Simulation summary

rocksalt yttrium monobismuthide (space group Fm-3m) was studied in GGA-PBEsol, where its cell volume per atom equals 30 Å³/atom. monoclinic InCu2LaO4 (space group C2/m) was studied in SevenNet-0 (machine-learned potential) (remark: without LO-TO splitting), where its highest Γ-point phonon frequency equals 648 cm⁻¹. Within PBEsol+D3(BJ), tetragonal tin monophosphide (space group I4mm) (under biaxial strain of -3% in the (001) plane) is found to have a DOS within ~0.2 eV of E_F of 0.235 states/eV per atom and an average Fermi velocity of 13.73 10⁵ m/s. cubic PtMg2Li (space group Fm-3m) was studied in DFT-LDA, where its minimum optical phonon frequency ω_min at the Γ point (imaginary modes negative) equals 168.6 cm⁻¹. Experimentally, unstrained MgSiO3 (Pbca) has a volume of 10.41 Å³/atom (diffraction). rhombohedral magnesium metasilicate (space group R32) (-1.2% uniaxial strain parallel to [1-100]) was studied in rigid-ion Morse (force field), where its cell volume per atom equals 9 Å³/atom. A nanosheet of ordered GaTe0.25Se0.5S0.25 was studied in r²SCAN, where its electron effective mass m* equals 0.25 m_e. A sheet of Sn3SeS5 was studied in GGA-PBEsol (remark: doubtful), where its E_vac − E_VBM equals 6.5 eV. Within GGA-PBE, cubic Co2MnGe (space group Fm-3m) is found to have a minimum optical phonon frequency ω_min at the Γ point (imaginary modes negative) of 212.4 cm⁻¹. In the lab, unstrained NaS (R-3m) shows a volume of 26.23 Å³/atom (diffraction). Within GGA-PBEsol, α-disodium disulfide (+1% uniaxial strain parallel to [11-20]) is found to have a cell volume per atom of 22 Å³/atom. B20 RhSi (space group P213) was studied in r²SCAN, where its G_VRH equals 95.50 GPa, its E_VRH equals 253.6 GPa, its C11 equals 359.6 GPa, its C12 equals 188.2 GPa, its C44 equals 102.7 GPa and its Poisson's ratio ν_H in the Hill approximation equals 0.328. Within GGA-PBE, cubic SnTiBa2O6 (space group Fm-3m) is found to have a density ρ of 6.427 g/cm3, an average nearest-neighbour interatomic distance of 2.193 Å, a cell length a of 8.219 Å and a ⟨d⟩ from the Ti site to its 6 NNs of 2.001 Å. HfNb2N3 (space group P-3m1) (at 7.5 GPa) was studied in r²SCAN, where its DOS within ~0.2 eV of E_F equals 0.401 states/eV per atom.